Computed values

| Formula | Symmetry | System | Theory | V/N [Å³/atom] | lab value |
|---|---|---|---|---|---|
| AuIrS₄ | P2/m, monoclinic | - | HSE06 hybrid DFT | 18.8 | - |
| BCdH₅ | C2/c, monoclinic | - | DFT (PBEsol) | 9.6 | - |
| Bi₂Ga₄SSe | I4̄m2, tetragonal | - | SevenNet-0 (machine-learned potential) | 24.1 | - |
| Ag₂Cu₅ | C2/c, monoclinic | - | EAM (force field) | 13.7 | - |
| As₇Ga₆In | R3m, rhombohedral | - | PET-OMat-S+D3(BJ) (machine-learned potential) | 23.7 | - |
| HgMg₄O₅ | I4/m, tetragonal | - | DFT (PBEsol) | 10.5 | - |
| rock-salt ZnO | Fm-3m | -1% uniaxial strain along [111] | DFT (PBEsol) | 9.7 | unstrained ZnO (P63mc): volume 11.90 Å³/atom (293 K, diffraction) |
| BCu₆Ti₂ | Fm3̄m, cubic | - | r2SCAN meta-GGA | 12.3 | - |
| Ge₄Ni₃ | C2/m, monoclinic | - | r2SCAN meta-GGA | 14.0 | - |
| AsGaNi₅ | P4/mmm, tetragonal | - | rMS-RPBEl | 11.9 | - |
| Cd₇S₅Se₂ | C2/m, monoclinic | - | MACE-MPA-0 (machine-learned potential) | 21.7 | - |
| C₆CdN₆Ni | Fm3̄m, cubic | - | MACE-MPA-0 (machine-learned potential) | 21.8 | - |
| Hg₂Pb₂S₃Te | R3m, rhombohedral | - | SevenNet-l3i5 (machine-learned potential) | 33.4 | - |
| Ba4CuAuBi2 | P4/mmm | - | PET-OMat-S (machine-learned potential) | 37.2 | - |
| SbSc₄Te₄ | C2/m, monoclinic | - | HISS | 27.7 | - |
| HgMgTe₆Zn₄ | P3m1, trigonal | - | PET-OMat-S+D3(BJ) (machine-learned potential) | 30.1 | - |
| Hg₃Te₅Zn₂ | I4̄m2, tetragonal | - | DFT-LDA | 31.2 | - |
| PtYb | Pm3̄m, cubic | biaxially strained by +1.2% in the (111) plane | DFT (PBEsol) | 19.0 | unstrained PtYb (Pnma): volume 20.63 Å³/atom (diffraction) |
| Bi₂CaTl₂ | P6₃/mmc, hexagonal | - | r2SCAN meta-GGA | 36.5 | - |
| AlCsTe₂ | Immm, orthorhombic | - | r2SCAN meta-GGA | 42.8 | - |
| Cl₆MgTi | R3̄, rhombohedral | - | SevenNet-l3i5 (machine-learned potential) | 23.6 | - |
| C₅Si₆Sn | P3m1, trigonal | under 1 GPa pressure | r2SCAN+rVV10 | 12.5 | - |
| strontium hexaboride | Pm3̄m, cubic | - | DFT (PBEsol) | 10.4 | - |
| FeNi₅ | P4/mmm, tetragonal | - | PET-OMat-S (machine-learned potential) | 10.9 | - |